{"formula": "AgSb3", "sg": "R-3m", "xc": "HSE06", "volume [Å³/atom]": 26.1}
{"formula": "CsCl-type KH", "sg": "Pm-3m, no. 221", "xc": "PBEsol", "volume [Å³/atom]": 18.6, "lab value": "KH (Fm-3m): volume 23.15 Å³/atom (diffraction)"}